PET-OMAD-S (machine-learned potential) predicts that IrAl in Pm-3m (keeping the NiAl lattice) has a G_VRH of 190.9 GPa, a VRH Young's modulus of 498.2 GPa, a C11 of 631.8 GPa, a C12 of 323.2 GPa, a C44 of 220.1 GPa and a Voigt-Reuss-Hill Poisson ratio ν_VRH of 0.305. rev-vdW-DF2 predicts that zinc-blende CuCl has a G_VRH of 6.47 GPa, a VRH Young's modulus of 18.68 GPa, a C11 of 61.00 GPa, a C12 of 52.10 GPa and a C44 of 8.31 GPa. As measured, it has a shear modulus of 8.9 GPa, a Young's modulus of 24.8 GPa, a C11 of 45.5 GPa (cubic), a C12 of 36.3 GPa (single crystal, 300 K) and a C44 of 15.35 GPa (sphalerite). SevenNet-0 (machine-learned potential) gives YScCoNi in Pmc2₁ (remark: doubtful: it relaxed to a cell whose proportions differ from the given one's by over 8%) a G_VRH of 20.04 GPa and a VRH Young's modulus of 56.15 GPa. PET-OMat-S (machine-learned potential) gives Cd3Zn3S5Te in P3m1 a G_VRH of 18.52 GPa, a VRH Young's modulus of 49.82 GPa, a C11 of 77.08 GPa, a C12 of 40.95 GPa, a C13 of 35.73 GPa and a C33 of 105.5 GPa. PET-OMAD-S+D3(BJ) (machine-learned potential) gives Sc₂Te₂ClI in P3m1 a G_VRH of 18.46 GPa, a VRH Young's modulus of 46.03 GPa, a C11 of 63.86 GPa, a C12 of 14.16 GPa, a C13 of 19.87 GPa and a C33 of 41.02 GPa. r²SCAN gives Sc₃TiN₄ in Pm-3m a G_VRH of 184.9 GPa, a VRH Young's modulus of 438.3 GPa, a C11 of 473.5 GPa, a C12 of 111.1 GPa and a C44 of 187.5 GPa. PET-MAD-S 1.6+D3(BJ) (machine-learned potential) gives cubic SrTiO3 in Pm-3m a G_VRH of 118.3 GPa, a VRH Young's modulus of 291.2 GPa, a C11 of 343.5 GPa, a C12 of 98.61 GPa, a C44 of 115.6 GPa and a Voigt-Reuss-Hill Poisson ratio ν_VRH of 0.231. As measured, it has a shear modulus of 116.8 GPa, a Young's modulus of 267 GPa, a C11 of 318.1 GPa (single crystal, 293 K, ultrasonic), a C12 of 102.7 GPa (single crystal, 300 K), a C44 of 124 GPa (cubic perovskite, 298 K) and a Poisson's ratio of 0.24. PET-OMat-S (machine-learned potential) predicts that NiCo3 in Pm-3m has a G_VRH of 95.70 GPa, a VRH Young's modulus of 243.5 GPa, a C11 of 250.1 GPa, a C12 of 142.1 GPa, a C44 of 140.3 GPa and a Voigt-Reuss-Hill Poisson ratio ν_VRH of 0.272. PBE predicts that β-Si₃N₄ in P6₃/m (input structure in space group P63/m) has a G_VRH of 120.5 GPa, a VRH Young's modulus of 308.4 GPa, a C11 of 401.6 GPa, a C12 of 180.2 GPa and a C13 of 102.4 GPa. In experiments on it, the shear modulus is 121 GPa (ceramic, hot-pressed NC-132, with sintering additive, uncorroded), the Young's modulus is 310 GPa (ceramic, hot-pressed, >95% Si3N4), the C11 is 438 GPa (β, gas-pressure sintered polycrystal, single-crystal constants derived from X-ray elastic constants via Kröner model, X-ray diffraction), the C12 is 195 GPa (single crystal, Brillouin scattering) and the C13 is 120 GPa (β, single crystal, single-crystal grains in sintered ceramic). PET-MAD-S 1.6 (machine-learned potential) predicts that Mg₅Se₄Te in I-4m2 has a G_VRH of 16.98 GPa, a VRH Young's modulus of 45.23 GPa, a C11 of 72.86 GPa, a C12 of 24.08 GPa, a C13 of 38.56 GPa and a C33 of 56.11 GPa. GFN1-xTB (tight binding) gives Ga₄P₃As in Pm a G_VRH of 35.62 GPa, a VRH Young's modulus of 90.64 GPa, a Voigt-Reuss-Hill Poisson ratio ν_VRH of 0.272, an empirically predicted hardness HV of 5.379 GPa, a longitudinal acoustic velocity (polycrystalline average) of 5.296 km s⁻¹ and a polycrystalline shear wave velocity of 2.963 km s⁻¹. LDA gives SiGe in P3m1 a G_VRH of 61.80 GPa, a VRH Young's modulus of 149.5 GPa, a C11 of 176.1 GPa, a C12 of 45.83 GPa and a C13 of 35.50 GPa. MACE-MPA-0 (machine-learned potential) predicts that CoNi₃Sn₄ in P2/m has a G_VRH of 42.62 GPa, a VRH Young's modulus of 113.1 GPa, a Voigt-Reuss-Hill Poisson ratio ν_VRH of 0.327, a longitudinal acoustic velocity (polycrystalline average) of 4.437 km s⁻¹, a polycrystalline shear wave velocity of 2.251 km s⁻¹ and a Debye temperature (elastic) of 289.2 K. r²SCAN gives MgO a G_VRH of 138.3 GPa, a VRH Young's modulus of 326.8 GPa, a C11 of 320.8 GPa, a C12 of 96.20 GPa and a C44 of 158.9 GPa. Experiment gives it a shear modulus of 130 GPa (rock salt, 293 K), a Young's modulus of 320 GPa (cubic), a C11 of 289.2 GPa (single crystal, 298 K), a C12 of 95.36 GPa (single crystal, 298 K) and a C44 of 155.8 GPa (293 K). MACE-MPA-0 (machine-learned potential) gives TaWCrC in P3m1 a G_VRH of 69.92 GPa, a VRH Young's modulus of 188.5 GPa, a largest normal-mode wavenumber at the simulation cell's Brillouin-zone center of 499.5 cm-1, an E_rel (reference: P-3m1 ordering, 0% unlike pairs) of 2.218 meV atom⁻¹, a Voigt-Reuss-Hill Poisson ratio ν_VRH of 0.348 and a longitudinal acoustic velocity (polycrystalline average) of 4.733 km s⁻¹. PBE gives wurtzite MgS in P6₃mc a G_VRH of 20.13 GPa, a VRH Young's modulus of 53.76 GPa, a C11 of 84.04 GPa, a C12 of 44.38 GPa and a C13 of 39.37 GPa. PET-OMat-S (machine-learned potential) gives VTiSi₄ in Amm2 a G_VRH of 83.48 GPa and a VRH Young's modulus of 209.4 GPa. PBE gives MgZnO₂ in P3m1 a G_VRH of 44.48 GPa, a VRH Young's modulus of 118.9 GPa and a relative energy vs. the Pmn21 polymorph of -2.49 meV atom⁻¹. MACE-MPA-0 (machine-learned potential) gives YBiO₄ in I4₁/amd a G_VRH of 29.64 GPa, a VRH Young's modulus of 80.76 GPa, a C11 of 136.4 GPa, a C12 of 52.94 GPa, a C13 of 79.24 GPa and a C33 of 227.6 GPa. PET-OMAD-S (machine-learned potential) predicts that In4Ga2P3Sb3 in P3m1 has a G_VRH of 24.95 GPa, a VRH Young's modulus of 64.65 GPa, a C11 of 90.31 GPa, a C12 of 35.88 GPa, a C13 of 30.01 GPa and a C33 of 102.3 GPa. SevenNet-0 (machine-learned potential) gives CsCl-type LaIn in Pm-3m a G_VRH of 5.37 GPa, a VRH Young's modulus of 15.50 GPa, a C11 of 46.78 GPa, a C12 of 44.05 GPa, a C44 of 12.13 GPa and a Voigt-Reuss-Hill Poisson ratio ν_VRH of 0.443. PBE+D3(BJ) gives AlP in R-3m a G_VRH of 43.23 GPa, a VRH Young's modulus of 109.8 GPa, a C11 of 143.4 GPa, a C12 of 49.21 GPa and a C13 of 37.71 GPa. r²SCAN predicts that TiGe in F-43m (on the lattice of PbGe) has a G_VRH of 10.89 GPa, a VRH Young's modulus of 27.27 GPa, a C11 of 29.66 GPa, a C12 of 12.68 GPa and a C44 of 12.87 GPa. rigid-ion Morse (force field) predicts that Mg₃Zn₄O₇ in R3m (R3m ordering, 29% unlike pairs) has a G_VRH of 34.29 GPa, a VRH Young's modulus of 94.99 GPa, a C11 of 206.1 GPa, a C12 of 112.0 GPa, a C13 of 94.74 GPa and a C33 of 223.0 GPa. PBEsol gives cubic CsMnF3 in Pm-3m (remark: not the ground state) a G_VRH of 30.84 GPa, a VRH Young's modulus of 80.69 GPa, a C11 of 110.4 GPa, a C12 of 50.07 GPa, a C44 of 31.30 GPa and a maximum local spin moment of 4.468 μ_B. Measurements on CsMnF3 (Pm-3m) find an ordered moment of 4.77 μB (for Mn, 10 K, neutron powder diffraction). MACE-MPA-0 (machine-learned potential) gives MnFeCoNi in Pmm2 (remark: not the ground state) a G_VRH of 72.19 GPa, a VRH Young's modulus of 182.5 GPa, a Voigt-Reuss-Hill Poisson ratio ν_VRH of 0.264, a longitudinal acoustic velocity (polycrystalline average) of 5.216 km s⁻¹, a polycrystalline shear wave velocity of 2.955 km s⁻¹ and a Debye temperature (elastic) of 433.8 K. Measurements on MnFeCoNi (Fm-3m) find a shear modulus of 77 GPa (polycrystal) and a Poisson's ratio of 0.22 (polycrystal). MACE-MPA-0 (machine-learned potential) gives WVO4 in Cmmm (remark: doubtful: it relaxed to a cell whose proportions differ from the given one's by over 8%) a G_VRH of 75.19 GPa, a VRH Young's modulus of 198.8 GPa, a Voigt-Reuss-Hill Poisson ratio ν_VRH of 0.322, a longitudinal acoustic velocity (polycrystalline average) of 6.324 km s⁻¹, a polycrystalline shear wave velocity of 3.240 km s⁻¹ and a Debye temperature (elastic) of 478.1 K. SevenNet-l3i5 (machine-learned potential) predicts that ThOTe in P4/nmm has a G_VRH of 35.45 GPa, a VRH Young's modulus of 91.35 GPa, a C11 of 149.2 GPa, a C12 of 67.10 GPa, a C13 of 58.32 GPa and a C33 of 63.32 GPa. MACE-MPA-0 (machine-learned potential) predicts that EuZn₂PAs in P3m1 has a G_VRH of 32.44 GPa, a VRH Young's modulus of 82.91 GPa, a C11 of 118.1 GPa, a C12 of 38.63 GPa, a C13 of 37.77 GPa and a C33 of 97.94 GPa. PBEsol predicts that KYSn₂O₆ in P4/mmm has a G_VRH of 88.88 GPa, a VRH Young's modulus of 224.8 GPa, a C11 of 301.6 GPa, a C12 of 79.62 GPa and a C13 of 87.70 GPa. PET-OMat-S (machine-learned potential) predicts that Ru₄PtNi₃ in P4/mmm has a G_VRH of 113.1 GPa, a VRH Young's modulus of 294.6 GPa, a C11 of 370.2 GPa, a C12 of 178.8 GPa, a C13 of 199.9 GPa and a C33 of 337.9 GPa. PET-OMat-S (machine-learned potential) predicts that Mo₃Mn₃IrPd in Pm has a G_VRH of 88.48 GPa, a VRH Young's modulus of 230.2 GPa, a Voigt-Reuss-Hill Poisson ratio ν_VRH of 0.301, a longitudinal acoustic velocity (polycrystalline average) of 5.205 km s⁻¹, a polycrystalline shear wave velocity of 2.778 km s⁻¹ and a Debye temperature (elastic) of 387.1 K.